Calculated properties

ZnO (F-43m), -1.5% biaxial strain in the (111) plane, other dimensions held / Tersoff (force field) (remark: without LO-TO splitting) / ω_max(Γ) 691 cm⁻¹; vs measured: ZnO (P63mc): highest zone-centre phonon = 552 cm⁻¹ (the silent B1 mode, at 10 K, by inelastic neutron scattering, on a single crystal)
SnWO5 (#107) / revPBE / heat of formation -1.50 eV per atom
wurtzite CdS / SevenNet-l3i5+D3(BJ) (machine-learned potential) / lowest Γ-point phonon frequency excluding acoustic modes (imaginary reported as negative) 34.35 cm⁻¹
KNaSe (#129), at the lattice parameters of NaAgSe / LDA (VWN) / average electron effective mass 0.29 m0
ordered Mg0.5Zn0.5O (#8) / LDA (remark: doubtful: it includes the strain energy of another functional's geometry) / heat of formation -2.31 eV per atom
2H-WSe2 (#194), +1.2% biaxial strain parallel to (0001) / GW (G0W0@PBE) / calculated bandgap 1.21 eV; vs measured: WSe2 (P63/mmc): band gap = 1.2 eV (n-type)
Co2CuAl (#156) / EAM (force field) / isotropic shear modulus μ (Hill approximation) 36.55 GPa / E_VRH 96.52 GPa / elastic stiffness constant C11 134.1 GPa / elastic stiffness constant C12 74.63 GPa / elastic stiffness constant C13 50.55 GPa / elastic stiffness constant C33 188.9 GPa
ordered YIn0.5Ga0.5O3 (#164) / PBEsol / heat of formation -2.39 eV per atom
ordered PbHf0.5Ti0.5O3 (#25), under uniaxial strain of +1% in the [010] direction / PBE / calculated lowest direct bandgap 2.286 eV
SnHgTeSe, two-dimensional crystal, uniaxial strain of -0.75% in the sheet plane, transverse to the shortest primitive vector / PBE (remark: doubtful: the k-mesh, or the interpolation on it, may be too coarse) / average DOS within approximately ±0.2 eV of the Fermi level 0.412 states/eV per atom
HfTaTi2Si4 (#47), pressure: 6 GPa / PBEsol / lattice parameter along the a axis 3.580 Å / b-axis length 4.333 Å / cell parameter along the c axis 7.543 Å / ρ 8.056 g cm⁻³ / average distance from each atom to its closest neighbor 2.587 Å / shortest Ta nearest-neighbour distance 2.601 Å
TeMoO6 (P4/mmm), at 4.5 GPa / r2SCAN / mean atomic volume 13.2 Å^3/atom
Zr2Ga (#140) / PBEsol / average DOS within approximately ±0.2 eV of the Fermi level 0.993 states/eV per atom
Pb2SeTe (Imma) / PBEsol / energy difference ΔE with respect to the R-3m ordered configuration 13.87 meV atom⁻¹
YSc3Ga2N6 (#25) / PBE / heat of formation -1.15 eV per atom
ordered Cs0.5Rb0.5Cl (#123), +2% equibiaxial strain in (001), other strain components zero / RPBE (remark: doubtful) / hole effective mass (harmonic mean over directions) 1.857 m0
Zr2CS2 (#139), at the lattice parameters of Ti2CS2 / LDA / calculated bandgap 0.00 eV
RhCo (#156), -1.2% biaxial strain parallel to (0001) / PBE / average DOS within approximately ±0.2 eV of the Fermi level 1.216 states/eV per atom / Fermi velocity averaged over the Fermi surface 3.107 10⁵ m/s / spin polarization ratio near the Fermi energy -8.84 % / largest atomic spin magnetic moment 1.681 μB
ordered Hf0.25Zr0.75S2 (#115) / GFN1-xTB (tight binding) / mean atomic volume 21.0 Å^3/atom
HfZrGe2O8 (C2/m) / PBE / mean atomic volume 11.4 Å^3/atom
Sr4PtO6 (R-3c) / BLYP (remark: doubtful) / average electron effective mass 2.25 m0
SnGeO4 (Cmmm) / r2SCAN / ΘD (elastic) 638.8 K
WMo2N3 (P63/mmc) / PBEsol / average DOS within approximately ±0.4 eV of the Fermi level 0.460 states/eV per atom / energy difference ΔE with respect to the P-6m2 ordered configuration -2.076 meV atom⁻¹
ZrTe (Fm-3m) / LDA (remark: doubtful) / Fermi velocity averaged over the Fermi surface 6.007 10⁵ m/s
RuNi2Si6 (#164), +0.8% biaxial strain parallel to (0001) / PBEsol (remark: doubtful) / strain energy per atom 1.421 meV atom⁻¹
NaLaSn2O6 (#121) / PBE / heat of formation -2.09 eV per atom
cubic perovskite RbZnF3 (#221), +1.5% biaxial strain parallel to (111) / r²SCAN+D3(BJ) (remark: doubtful) / hole effective mass (harmonic mean over directions) 1.144 m0
YScN2 (#123) / SevenNet-0 (machine-learned potential) / elastic stiffness constant C44 102.0 GPa
ordered In0.375Al0.625P (#8) / optB88-vdW / calculated lowest direct bandgap 1.662 eV
BaAl2TiO6 (#123), at the lattice parameters of BaAl2HfO6 / PBE / average distance from each atom to its closest neighbor 2.012 Å / average distance from the Ti site to its 12 nearest neighbors 2.532 Å
ordered Sn0.25Ge0.25Si0.5O2 (#6) / GW (G0W0@PBE) / calculated lowest direct bandgap 4.488 eV
ordered In0.5Al0.5N (#156), +1.2% shear deformation between [1-100] and [0001] / HSE06@PBE / calculated lowest direct bandgap 1.242 eV; vs measured: In0.5Al0.5N (alloy, wurtzite, P63mc): optical gap = 2.56 eV (film, sputtered on sapphire, degenerate n-type 10^20-10^21 cm-3, Burstein-Moss shifted)